DFT results

When orthorhombic LaTe3 in Cmcm, no. 63 is calculated with PBE+D3(BJ), the unit-cell edge length a is 4.385 angstrom, the b-axis lattice constant is 26.04 angstrom, the c is 4.362 angstrom, the D_calc is 6.958 g/cc, the average nearest-neighbor distance is 3.161 angstrom and the mean layer spacing is 13.02 angstrom. When it is measured, a = 4.404, c = 4.421 Å (single crystal, synchrotron X-ray diffraction, on the paper's own axes) and the density is 6.88 g/cm³ (orthorhombic (pseudotetragonal)).
We ran PBEsol on L11 CuPt in R-3m, no. 166 and found that its unit-cell edge length a is 2.701 angstrom and its c is 12.79 angstrom. As measured, it has a = 2.7, c = 12.9 Å (L1_1 (rhombohedral, ordered)).
When monoclinic Sn2AuSb2 in C2/c, no. 15 is calculated with PBEsol, the unit-cell edge length a is 12.00 angstrom, the b-axis lattice constant is 6.421 angstrom, the c is 6.623 angstrom, the D_calc is 8.969 g/cc, the average nearest-neighbor distance is 2.844 angstrom and the conventional-cell β is 100.4 deg.
We ran PBE on a 2D form of Sb2Se2Te (under +1.5% of biaxial strain in its plane) and found that its unit-cell edge length a is 4.209 angstrom and its height difference Δz between the highest and lowest atoms is 6.892 angstrom.
We ran r2SCAN on As incorporated on the S sublattice in tetragonal GaAgS2 (1 in 16) and found that its unit-cell edge length a is 5.763 angstrom, its c is 10.45 angstrom, its average distance from the impurity site to the 4 nearest atoms is 2.482 angstrom and its relative change in volume per atom is 0.818 %.
When Al incorporated on the Si sublattice (site 2 of 3) in monoclinic ordered Ge1.5Si1.5N4 in Pm, no. 6 (1 in 6) is calculated with PBEsol, the unit-cell edge length a is 7.876 angstrom, the b-axis lattice constant is 3.009 angstrom, the c is 7.893 angstrom, the average distance from the impurity site to the 4 nearest atoms is 1.843 angstrom and the relative change in volume per atom is 1.681 %.
When wurtzite ZnTe is calculated with PBE, the unit-cell edge length a is 4.348 angstrom, the c is 7.154 angstrom, the D_calc is 5.472 g/cc, the average nearest-neighbor distance is 2.668 angstrom and the min. internuclear distance is 2.668 angstrom. In the lab, ZnTe (P63mc) shows a = 4.31, c = 7.09 Å (hexagonal high-temperature form, high-temperature form, above 430 C). In the lab, ZnTe (sphalerite, F-43m) shows a density of 5.668 g/cm³.
When monoclinic ordered AlP0.5As0.5 in Pm, no. 6 is calculated with r2SCAN, the unit-cell edge length a is 6.825 angstrom, the b-axis lattice constant is 3.941 angstrom, the c is 9.649 angstrom, the D_calc is 3.068 g/cc, the average nearest-neighbor distance is 2.392 angstrom and the conventional-cell β is 90.02 deg.
We ran PBEsol on 6H-SiC and found that its unit-cell edge length a is 3.081 angstrom and its c is 15.11 angstrom. As measured, it has a = 3.081, c = 15.117 Å (6H, 297 K, Debye-Scherrer).
When wurtzite HgTe in P63mc, no. 186 is calculated with r2SCAN, the unit-cell edge length a is 4.644 angstrom and the c is 7.629 angstrom.
When tetragonal WGeSi in I4mm, no. 107 is calculated with PBEsol, the unit-cell edge length a is 3.254 angstrom and the c is 8.003 angstrom.
When Y substituting for Ba in Ba2NbRuO6 in Fm-3m (1 in 8) is calculated with PBE, the unit-cell edge length a is 8.135 angstrom, the average distance from the impurity site to the 12 nearest atoms is 2.803 angstrom and the relative change in volume per atom is -0.375 %.
When α-NiS is calculated with PBEsol, the unit-cell edge length a is 3.406 angstrom and the c is 5.075 angstrom. When it is measured, a = 3.44, c = 5.34 Å (NiAs type, composition may deviate from nominal).
When rhombohedral ZnCu in R-3m, no. 166 is calculated with PBEsol, the unit-cell edge length a is 2.630 angstrom, the c is 12.45 angstrom, the D_calc is 8.611 g/cc, the average nearest-neighbor distance is 2.571 angstrom and the min. internuclear distance is 2.571 angstrom. As measured, ZnCu (zhanghengite, Pm-3m) has a density of 8.32 g/cm³ (calculated from X-ray cell).
We ran PBEsol on V substituting for Ge in GeSiO4 in C2221 (1 in 4) and found that its unit-cell edge length a is 7.183 angstrom, its b-axis lattice constant is 7.204 angstrom, its c is 6.978 angstrom, its average distance from the impurity site to the 4 nearest atoms is 1.778 angstrom and its relative change in volume per atom is 2.906 %.
When Mg substituting for Si (next to 4 Si) in GeSi2 in P3m1 (1 in 16) is calculated with PBEsol, the unit-cell edge length a is 3.905 angstrom, the c is 9.689 angstrom, the average distance from the impurity site to the 4 nearest atoms is 2.580 angstrom and the relative change in volume per atom is 2.365 %.
We ran PBE on K incorporated on the Ba sublattice in rhombohedral MgBa2B6O12 in R-3, no. 148 (1 in 4) and found that its unit-cell edge length a is 7.155 angstrom, its c is 17.21 angstrom, its average distance from the impurity site to the 9 nearest atoms is 2.952 angstrom and its relative change in volume per atom is 0.970 %.
We ran r2SCAN on In incorporated on the Al sublattice (site 2 of 3) in monoclinic Al3Zr in C2/m, no. 12 (1 in 24) and found that its unit-cell edge length a is 5.668 angstrom, its b-axis lattice constant is 5.671 angstrom, its c is 9.117 angstrom, its average distance from the impurity site to the 12 nearest atoms is 2.983 angstrom and its relative change in volume per atom is 1.208 %.
When Nb incorporated on the Si sublattice in ahrensite (Fe2SiO4) (1 in 4) is calculated with LDA, the unit-cell edge length a is 8.170 angstrom, the average distance from the impurity site to the 4 nearest atoms is 1.869 angstrom and the relative change in volume per atom is 3.379 %.
We ran PBE on Sb incorporated on the Sn sublattice (10-fold site) in rhombohedral Sn2HfCdAu2 in R3m, no. 160 (1 in 8) and found that its unit-cell edge length a is 4.598 angstrom, its c is 23.40 angstrom, its average distance from the impurity site to the 10 nearest atoms is 3.157 angstrom and its relative change in volume per atom is 0.792 %.
We ran PBE on zinc-blende ZnS in F-43m and found that its unit-cell edge length a is 5.448 angstrom. Experiment gives ZnS (F-43m) a = 5.406 Å (zincblende).
When Zr2GeSiS2 in P-4m2 is calculated with PBEsol, the unit-cell edge length a is 3.562 angstrom and the c is 7.996 angstrom.
We ran PBE on rhombohedral ordered Ge0.5Si0.5C in R3m, no. 160 and found that its unit-cell edge length a is 3.173 angstrom and its c is 16.26 angstrom.
We ran PBE on Ca incorporated on the Y sublattice in orthorhombic YC2 in Immm, no. 71 (under +1% of biaxial strain in the (100) plane, 1 in 8) and found that its unit-cell edge length a is 3.682 angstrom, its b-axis lattice constant is 3.714 angstrom, its c is 6.253 angstrom, its average distance from the impurity site to the 10 nearest atoms is 2.687 angstrom and its relative change in volume per atom is 0.720 %.
We ran PBE on Nb2W4Mo in Fmm2 and found that its unit-cell edge length a is 3.206 angstrom, its b-axis lattice constant is 4.541 angstrom, its c is 31.85 angstrom, its D_calc is 14.57 g/cc, its average nearest-neighbor distance is 2.747 angstrom and its average distance from Mo to its 14 nearest neighbors is 2.958 angstrom.
We ran PBEsol on a (0001) slab of TaSi2 (about 9 Å thick) and found that its unit-cell edge length a is 4.765 angstrom, its b-axis lattice constant is 8.253 angstrom, its average nearest-neighbor distance is 2.581 angstrom and its height difference Δz between the highest and lowest atoms is 6.729 angstrom.
We ran PBEsol on monoclinic ordered Sn0.75Ge0.25 in C2/c, no. 15 and found that its unit-cell edge length a is 6.236 angstrom, its b-axis lattice constant is 16.01 angstrom, its c is 4.246 angstrom, its D_calc is 7.182 g/cc, its average nearest-neighbor distance is 2.854 angstrom and its conventional-cell β is 110.7 deg.
When F incorporated on the O sublattice in rhombohedral Ga2CO in R3m, no. 160 (1 in 7) is calculated with PBEsol, the unit-cell edge length a is 3.327 angstrom, the c is 15.78 angstrom, the average distance from the impurity site to the 4 nearest atoms is 2.260 angstrom and the relative change in volume per atom is 2.221 %.
We ran LDA on B incorporated on the Si sublattice (site 2 of 6) in monoclinic ordered Si0.5Ge0.5 in Cm, no. 8 (1 in 18) and found that its unit-cell edge length a is 14.39 angstrom, its b-axis lattice constant is 3.844 angstrom, its c is 9.213 angstrom, its average distance from the impurity site to the 4 nearest atoms is 2.079 angstrom and its relative change in volume per atom is -2.481 %.
When a 2D form of FeSe is calculated with LDA, the unit-cell edge length a is 3.592 angstrom, the average nearest-neighbor distance is 2.260 angstrom, the height difference Δz between the highest and lowest atoms is 2.744 angstrom and the average distance from Se to its 4 nearest neighbors is 2.260 angstrom.
We ran PBE on trigonal PbSiC2 in P3m1, no. 156 and found that its unit-cell edge length a is 3.407 angstrom, its c is 5.710 angstrom, its D_calc is 7.503 g/cc, its average nearest-neighbor distance is 1.987 angstrom and its average distance from Si to its 4 nearest neighbors is 1.996 angstrom.
We ran PBE on monoclinic Zr2CN in C2/m, no. 12 and found that its unit-cell edge length a is 10.92 angstrom, its b-axis lattice constant is 3.294 angstrom, its c is 5.698 angstrom, its D_calc is 6.862 g/cc, its average nearest-neighbor distance is 2.312 angstrom and its conventional-cell β is 100.0 deg.